Task: estimate the rev-vdW-DF2 result for Ti$_2$SSe$_2$Te (P3m1, trigonal) ((0001) plane strained biaxially by +1.5%) (remark: doubtful).
Answer: density of states within about 0.2 eV of the Fermi level 0.533 states/eV per atom

Q: What does PET-OMAD-S (machine-learned potential) give for Zr$_2$WAlN$_4$ (Cm, monoclinic)?
A: The lowest optical phonon at the zone centre (negative if imaginary) is 124.2 cm⁻¹.

Task: estimate the MACE-MPA-0 (machine-learned potential) result for nickeline (NiAs) ((0001) plane strained biaxially by -1%).
Answer: energy relative to the unstrained cell 2.862 meV/atom and mean in-plane stress, positive in tension -3.107 GPa

Task: estimate the PBEsol result for MoAl (R-3m, rhombohedral).
Answer: density of states within about 0.2 eV of the Fermi level 0.644 states/eV per atom, mean Fermi velocity 5.839 10⁵ m/s, elastic constant C11 250.4 GPa, elastic constant C12 202.6 GPa, elastic constant C13 101.3 GPa and elastic constant C33 344.7 GPa

Q: What does PBE give for FeCoB$_2$ (Pmc2$_1$, orthorhombic)?
A: The net magnetic moment is 0.27 μB/atom.

Q: What does EAM (force field) give for CoAgCu$_2$ (P4/mmm, tetragonal)?
A: The volume is 13.4 Å³/atom.

Task: estimate the PET-OMat-S+D3(BJ) (machine-learned potential) result for Mo$_4$S$_4$SeTe$_3$ (Pm, monoclinic) (+1% biaxial strain parallel to (001), zero out-of-plane strain).
Answer: energy relative to the unstrained cell 2.694 meV/atom and mean in-plane stress, positive in tension 2.032 GPa

Task: estimate the SevenNet-l3i5 (machine-learned potential) result for K$_2$CdHgCl$_6$ (P4/mmm, tetragonal) (P = 1.5 GPa).
Answer: volume 28.4 Å³/atom

Q: What does PBEsol give for Hf2ZrTi2N5 (I4/mmm) (+1.5% biaxial strain in the (001) plane)?
A: The computed band gap is 0.00 eV.

Task: estimate the HSE03 result for Au$_3$TaSe$_2$Te$_2$ (Cmm2, orthorhombic).
Answer: computed band gap 1.32 eV

Task: estimate the HSE06 result for Cd2V2O7 (C2/m) (-2.4% biaxial strain in the (001) plane).
Answer: computed band gap 3.90 eV

Task: estimate the LDA result for BiSbSTe$_2$ (R3m, rhombohedral).
Answer: volume 29.0 Å³/atom

Task: estimate the HSE06+D3(BJ) result for alpha-Al$_2$O$_3$.
Answer: computed band gap 7.68 eV
Experimentally, Al2O3 (R-3c) has a band gap of 8.8 eV.

Task: estimate the PBE result for Ta$_2$Mo$_2$GeSi$_7$ (Imm2, orthorhombic).
Answer: volume 14.4 Å³/atom

Task: estimate the PBE result for CsRbPb2I6 (P4/mmm) (at 6 GPa).
Answer: computed smallest direct gap 0.568 eV

Q: What does Stillinger-Weber (force field) give for Zn$_2$SSe (P3m1, trigonal) ([0001] axis strained uniaxially by +1%)?
A: The volume is 21.4 Å³/atom.